Computed values

crystal, space group, measured, functional, remark, result
MgNiTc2O6, "R3, #146", -, r2SCAN+U, -, largest atomic moment 1.64 μB; magnetisation 0.00 T; lead of parallel spins over the best other order -154.6 meV per magnetic atom
LiMn4As3, "I-4m2, #119", -, r²SCAN, -, largest atomic moment 3.97 μB; magnetisation 0.00 T; lead of parallel spins over the best other order -392.9 meV per magnetic atom
Pb2FeWO6, "Pnma, #62", -, r2SCAN+U+rVV10, -, largest atomic moment 3.40 μB; magnetisation 0.00 T; lead of parallel spins over the best other order -5 meV per magnetic atom
ordered U2Zr0.5Ti0.5, "Pmmm, #47", -, r²SCAN, -, largest atomic moment 0.56 μB; magnetisation 0.00 T; size of the spin polarisation at Fermi level 0.0 %; lead of parallel spins over the best other order -5 meV per magnetic atom
MnZrF6, "R-3, #148", -, r²SCAN, -, largest atomic moment 4.25 μB; magnetisation 0.00 T; lead of parallel spins over the best other order -1 meV per magnetic atom
LiFeTcO4, Imma, -, HSE, -, largest atomic moment 3.70 μB; magnetisation 0.32 T
PdO, Fm-3m, -, r²SCAN, -, largest atomic moment 0.98 μB; magnetisation 0.00 T; lead of parallel spins over the best other order -153 meV per magnetic atom
Na4MnOF4, "R3m, #160", -, r2SCAN+U, -, largest atomic moment 3.99 μB; magnetisation 0.00 T; lead of parallel spins over the best other order -150 meV per magnetic atom
Mn4Ni4SnAs3, "Pm, #6", -, r²SCAN, -, largest atomic moment 3.95 μB; magnetisation 1.02 T; size of the spin polarisation at Fermi level 54 %; lead of parallel spins over the best other order 17 meV per magnetic atom
Tl2ReBr6, "I4/m, #87", -, r2SCAN+rVV10, -, largest atomic moment 1.92 μB; magnetisation 0.00 T; lead of parallel spins over the best other order -20 meV per magnetic atom
SrCaEuO3, "C2/c, #15", -, r²SCAN, -, largest atomic moment 6.63 μB; magnetisation 0.86 T; size of the spin polarisation at Fermi level 94 %; lead of parallel spins over the best other order 8 meV per magnetic atom
Ni8Zn, "I4/mmm, #139", -, r²SCAN, -, largest atomic moment 0.68 μB; magnetisation 0.57 T; size of the spin polarisation at Fermi level 71 %; lead of parallel spins over the best other order 46 meV per magnetic atom
kagome-staircase Ni3V2O8, -, "ordered moment 2.4 μB (single crystal, for Ni, 0.1 K, single-crystal neutron diffraction)", r2SCAN+U, the magnetic order is undecided, largest atomic moment 1.68 μB; magnetisation 0.17 T; lead of parallel spins over the best other order 0.0 meV per magnetic atom
V2OSe2, "I4/mmm, #139", -, r²SCAN, -, largest atomic moment 1.27 μB; magnetisation 0.00 T; size of the spin polarisation at Fermi level 0.0 %; lead of parallel spins over the best other order -36 meV per magnetic atom
LuFe2O4, "P1, #1", "LuFe2O4 (R-3m): net moment 0.414 μB/atom (a saturated moment, from the magnetisation)", r2SCAN+U, -, largest atomic moment 3.86 μB; magnetisation 0.00 T; lead of parallel spins over the best other order -46 meV per magnetic atom
Li3FeF6, "C2/m, #12", -, r2SCAN+U, the magnetic order is undecided, largest atomic moment 4.07 μB; magnetisation 0.56 T; lead of parallel spins over the best other order -0.2 meV per magnetic atom
Ba2LaTi2O7, "I4/mmm, #139", -, r²SCAN, the magnetic order is undecided, largest atomic moment 0.18 μB; magnetisation 0.00 T; size of the spin polarisation at Fermi level 0.0 %; lead of parallel spins over the best other order -1 meV per magnetic atom
LuScFe6B4, "P6/mmm, #191", -, r²SCAN, -, largest atomic moment 1.91 μB; magnetisation 0.00 T; size of the spin polarisation at Fermi level 0.0 %; lead of parallel spins over the best other order -4.5 meV per magnetic atom
CeNiAl4, "Cmcm, #63", -, r²SCAN, -, largest atomic moment 0.79 μB; magnetisation 0.00 T; size of the spin polarisation at Fermi level 0.0 %; lead of parallel spins over the best other order -12 meV per magnetic atom
BaCrPF, "P4/nmm, #129", -, r²SCAN, -, largest atomic moment 2.98 μB; magnetisation 0.00 T; size of the spin polarisation at Fermi level 0.0 %; lead of parallel spins over the best other order -144 meV per magnetic atom
ZnFeInO4, "R3m, #160", -, r2SCAN+U+rVV10, -, largest atomic moment 3.81 μB; magnetisation 0.00 T; lead of parallel spins over the best other order -201 meV per magnetic atom
Tl3Fe5O10, "R3, #146", -, r2SCAN+U, -, largest atomic moment 3.97 μB; magnetisation 0.25 T; lead of parallel spins over the best other order -213 meV per magnetic atom
EuPdTl2, "Cmcm, #63", -, GGA-PBE, -, largest atomic moment 6.80 μB; magnetisation 0.80 T; size of the spin polarisation at Fermi level 34 %; lead of parallel spins over the best other order 2 meV per magnetic atom
MnBO3, "R-3, #148", -, r2SCAN+rVV10, the magnetic order is undecided, largest atomic moment 4.13 μB; magnetisation 0.26 T; lead of parallel spins over the best other order -5 meV per magnetic atom